First-principles data

* SnSi5Ge6 in Cm: r2SCAN meta-GGA effective mass of electrons 0.28 m_0
* cubic SrTiO3 in Pm-3m, at 4.5 GPa: r2SCAN meta-GGA Hill shear modulus 130.1 GPa, isotropic Young's modulus in the Voigt–Reuss–Hill (VRH) scheme 323.2 GPa, second-order elastic constant C<sub>11</sub> 389.5 GPa, second-order elastic constant C<sub>12</sub> 118.5 GPa, second-order elastic constant C<sub>44</sub> 126.7 GPa [lab value: SrTiO3 (Pm-3m) at ambient pressure: shear modulus 116.8 GPa, Young's modulus 285 GPa, C11 318.1 GPa (single crystal, 293 K, ultrasonic), C44 123.6 GPa (single crystal, 293 K, ultrasonic); SrTiO3 (cubic perovskite, Pm-3m) at ambient pressure: C12 102 GPa (single crystal, 300 K, resonant ultrasound spectroscopy)]